First-principles data

[PBE] ZrN (zirconium(III) nitride) (No. 194): lowest optical phonon frequency at Γ (imaginary shown as negative) = 172.7 cm-1
[PBE] AgMo3 (No. 123): electronic density of states near the Fermi level (within about 0.2 eV) = 0.930 states/eV per atom
[PBE+D3(BJ)] WMoSSe3 (No. 156), under biaxial strain of -2.25% in the (0001) plane, other dimensions fixed: calculated minimum direct band gap = 1.604 eV
[PBE] Co2InBi (No. 4), at a pressure of 4 GPa: volume = 16.4 Å^3/atom
[HSE06@PBE] SnSi2O6 (C2): calculated band gap = 5.08 eV
[PBEsol] PbSrTi2O6 (No. 123), using the BaSrTi2O6 cell parameters: lowest optical phonon frequency at Γ (imaginary shown as negative) = -162.2 cm-1
[GLLB-SC] zinc-blende aluminum monophosphide (No. 216), biaxial ε∥ = +0.8%, (110) plane (remark: doubtful): conduction-band effective mass = 0.34 m_e
[PBE] rammelsbergite (NiAs2) (Pnnm): calculated density = 6.910 g cm⁻³, mean nearest-neighbour (NN) spacing = 2.365 Å, cell parameter a = 4.779 Å, b-axis length = 5.834 Å, c = 3.595 Å, ⟨d⟩ from the As site to its 4 NNs = 2.419 Å; vs observed: density = 7.1 g/cm³ (rammelsbergite, specific gravity), a = 4.758, b = 5.795, c = 3.545 Å (diffraction, on the paper's own axes)
[PBEsol] BaSr2Ti3O9 (No. 65) (remark: doubtful): hole conductivity effective mass (directional harmonic mean) = 1.101 m_e
[LDA] HgIn2S4 (Fd-3m): calculated band gap = 0.36 eV; vs observed: band gap = 2.0 eV (spinel)
[PBE0@PBE] MgAlSe2I (P2/m), +1.8% shear strain between [001] and [010] (remark: doubtful: the k-points may have missed a band edge, or a crossing of bands): calculated band gap = 2.62 eV
[PBEsol] LaPt2Si (No. 166), ε_[11-20] = +2%, uniaxial: volume = 20.0 Å^3/atom